Calculated properties

Within DFT-PBE, a 2D form of Zr2S2SeTe (both in-plane lattice constants changed by +3%) is found to have an E_strain of 15.66 meV per atom and an average in-plane stress (tensile positive) of 1.994 N/m.

Within DFT-PBEsol, Fe3GaB (Pm-3m) is found to have a D_calc of 7.625 g/cm^3, a ⟨d_NN⟩ of 2.047 Å, a lattice parameter along the a axis of 3.780 Å and a mean distance between the boron site and the 6 closest atoms of 1.890 Å.

Within DFT-PBE, Ga5As2Sb3 (R3m) (+1.5% uniaxial strain along [0001]) is found to have an E_strain of 1.726 meV per atom and a σ_uniaxial (tensile > 0) of 1.395 GPa.

Within PW91, a sheet of CuAlTe2 (+3% uniaxial strain in its plane, at right angles to a shortest lattice vector) is found to have an ionization potential (IP) of 4.6 eV.

Within PBE0@PBE, CdBrI (P3m1) is found to have a computed electronic band gap of 3.8 eV.

Measurements on unstrained Nb2O5 (C2/c) find a volume of 11.91 Å³/atom (diffraction). Within DFT-PBE, niobium(V) oxide (Nb2O5) (Pbam) (under biaxial strain of -0.75% in the (001) plane) is found to have a volume of 18 A^3/atom.

CuPt (P4/mmm) was studied in DFT-PBE, where its volume equals 14 A^3/atom.

Within rev-vdW-DF2, magnesium metastannate (MgSnO3) (R3m) (under biaxial strain of -1% in the (0001) plane) is found to have a lattice parameter along the a axis of 3.235 Å, a unit-cell parameter c of 22.90 Å, a D_calc of 4.584 g/cm^3, a ⟨d_NN⟩ of 2.019 Å, a distance from oxygen to the closest atom in its first coordination shell of 1.868 Å and a largest O–ligand distance in the first coordination shell of 2.125 Å.

Within DFT-PBE, Nb3Ga2 (P4/mbm) is found to have a density of electronic states g(E) within roughly 0.2 eV on either side of the Fermi level of 0.410 states/eV per atom.

Within DFT-PBE, Ti3VO8 (P-4m2) (+1.5% uniaxial strain parallel to [001]) is found to have an avg. transverse strain ε_T of -0.430 %.

Within DFT-HSE06, SrPbZrTiO6 (P4mm) (+3% uniaxial strain along [001], other dimensions held) is found to have a computed electronic band gap of 3.3 eV.

GaAlO3 (Cm) (-1% uniaxial strain parallel to [010]) was studied in DFT-PBE, where its largest O–ligand distance in the first coordination shell equals 2.074 Å and its avg. transverse strain ε_T equals 0.247 %.

Within DFT-r2SCAN, MoGeC2 (P3m1) (+4.5% uniaxial strain along [0001]) is found to have a density of electronic states g(E) within roughly 0.2 eV on either side of the Fermi level of 0.423 states/eV per atom.

TaNbAsP (Cm) (+2.4% uniaxial strain parallel to [010]) was studied in SevenNet-l3i5 (machine-learned potential), where its volume equals 17 A^3/atom.

Within rVV10, PbSc2TiO6 (R32) (at 3 GPa) is found to have a volume of 13 A^3/atom.

Within vdW-DF, graphite (C) (P63/mmc) (+1% biaxial strain in the (0001) plane) is found to have an E_strain of 6.293 meV per atom and an average in-plane normal stress (+ tensile, − compressive) of 10.57 GPa.

Experimentally, unstrained IrO2 (P42/mnm) has a density of 11.655 g/cm³. Experimentally, unstrained IrO2 (rutile, P42/mnm) has a = 4.51, c = 3.15 Å. rutile-type iridium dioxide (under biaxial strain of -1.5% in the (001) plane) was studied in DFT-PBE, where its lattice parameter along the a axis equals 4.472 Å, its unit-cell parameter c equals 3.219 Å, its D_calc equals 11.56 g/cm^3, its ⟨d_NN⟩ equals 1.962 Å, its distance from iridium to the closest atom in its first coordination shell equals 1.962 Å and its largest Ir–ligand distance in the first coordination shell equals 2.008 Å.

ZrCo6Ge6 (P6/mmm) was studied in DFT-PBEsol, where its density of electronic states g(E) within roughly 0.4 eV on either side of the Fermi level equals 0.764 states/eV per atom.

Within WC, NiCu2Al (F-43m) (1.5 GPa) is found to have a volume of 12 A^3/atom.

SnWO5 (Pm) was studied in GW (G₀W₀@PBE), where its computed minimum direct band gap equals 2.419 eV.

PdAuSn8 (C222) (+0.8% uniaxial strain along [010]) was studied in MACE-MPA-0 (machine-learned potential), where its volume equals 25 A^3/atom.

Within PBEsol+U, MgSnO2 (Pmn21) (at the lattice parameters of MgZnO2) is found to have a computed electronic band gap of 0.7 eV.

SnPtSe4 (P2/m) was studied in PBE+D3(BJ) (remark: doubtful), where its density of electronic states g(E) within roughly 0.2 eV on either side of the Fermi level equals 0.091 states/eV per atom.

CrMoO6 (P4/mmm) was studied in DFT-r2SCAN, where its net magnetization equals 0.0 μ_B/atom.

Within MACE-MPA-0 (machine-learned potential), BaSr2Hf3O9 (P-3m1) is found to have a volume of 14 A^3/atom.

When TiAu2 (I4/mmm) is measured, the volume is 16.74 Å³/atom (diffraction). Within PET-OMat-S (machine-learned potential), TiAu2 (I4/mmm) is found to have a volume of 17 A^3/atom.

Pd2Au3Ag (C2/m) was studied in WC, where its density of electronic states g(E) within roughly 0.2 eV on either side of the Fermi level equals 0.352 states/eV per atom.

TiSiO4 (Cmmm) (-2.25% biaxial strain in the (010) plane) was studied in DFT-PBEsol (remark: doubtful), where its average ε_∞ equals 5.691.

In2AlN3 (Cmc21) was studied in r2SCAN+D3(BJ), where its computed minimum direct band gap equals 1.395 eV.

As measured, Cs2HfI6 (Fm-3m) has a volume of 43.46 Å³/atom (diffraction). Cs2HfI6 (Fm-3m) was studied in DFT-PBEsol, where its volume equals 43 A^3/atom.

Within MACE-MPA-0 (machine-learned potential), ScSi2NbO8 (I-4m2) (under biaxial strain of +1.2% in the (001) plane) is found to have an E_strain of 2.946 meV per atom and an average in-plane normal stress (+ tensile, − compressive) of 3.533 GPa.

Within DFT-PBE, LiAlZr2O6 (Pmm2) (remark: doubtful) is found to have an orientationally averaged effective hole mass (harmonic average) of 1.953 m_e.